{"formula": "BaCaYBiO6", "sg": "F-43m", "case": "on the lattice of BaCaYSbO6", "xc": "r²SCAN", "theoretical smallest direct gap [eV]": 3.317}
{"formula": "As3 Mo1 Ta1 W1", "sg": "P-6m2", "xc": "PBEsol", "volume [Å³/atom]": 16.2}
{"formula": "ordered Sn0.2Si0.8C", "sg": "I-4m2", "case": "under biaxial strain of +1.5% in the (100) plane", "xc": "GFN1-xTB (tight binding)", "electron effective mass [m_e]": 0.45}
{"formula": "Cl2 Cs1 In1", "sg": "Cmcm", "xc": "PBE", "volume [Å³/atom]": 37.9}
{"formula": "Co4InBi", "sg": "P-6m2", "case": "at 3 GPa", "xc": "PBEsol", "change in volume [%]": -2.094}
{"formula": "full-Heusler VCo2Si", "xc": "AM05", "magnetic moment [μB/atom]": 0.58}
{"formula": "Ge1 O6 Si2", "sg": "C2", "case": "under biaxial strain of +1.2% in the (010) plane", "xc": "PET-OMAD-S (machine-learned potential)", "volume [Å³/atom]": 13.4}
{"formula": "wurtzite magnesium telluride", "sg": "P63mc", "measured": "volume 33.00 Å³/atom (diffraction)", "xc": "r²SCAN", "volume [Å³/atom]": 33.8}
{"formula": "Hf2 La1 Na1 O6", "sg": "P4/mmm", "case": "pressurized to 12 GPa", "xc": "revPBE+U", "theoretical band gap [eV]": 3.65}
{"formula": "ordered AlP0.5As0.5", "sg": "R3m", "case": "+1% strain along [0001], no Poisson relaxation", "xc": "MACE-MPA-0 (machine-learned potential)", "energy relative to the unstrained cell [meV/atom]": 1.101, "uniaxial stress, positive in tension [GPa]": 1.598}
{"formula": "ordered PbS0.5Se0.5", "sg": "P4/mmm", "case": "under biaxial strain of -2.4% in the (110) plane", "xc": "PET-OMat-S (machine-learned potential)", "energy relative to the unstrained cell [meV/atom]": 14.58, "mean in-plane stress, positive in tension [GPa]": -3.582}
{"formula": "MgZn3Te4", "sg": "Pmm2", "xc": "PBE", "volume [Å³/atom]": 30.8}
{"formula": "MoTe2 (molybdenum ditelluride)", "case": "two-dimensional crystal", "xc": "PBEsol", "electron affinity [eV]": 3.71}
{"formula": "3R-molybdenum diselenide", "xc": "GFN1-xTB (tight binding)", "remark": "doubtful: it relaxed to a cell whose proportions differ from the given one's by over 8%", "lowest optical phonon at the zone centre (negative if imaginary) [cm⁻¹]": 131.3}
{"formula": "ordered Al0.75In0.25P", "sg": "Amm2", "xc": "AM05", "theoretical band gap [eV]": 1.35}
{"formula": "Nb1 O8 Ti3", "sg": "C2/m", "case": "under biaxial strain of +1.2% in the (001) plane", "xc": "PET-OMat-S (machine-learned potential)", "energy relative to the unstrained cell [meV/atom]": 2.680, "mean in-plane stress, positive in tension [GPa]": 3.268}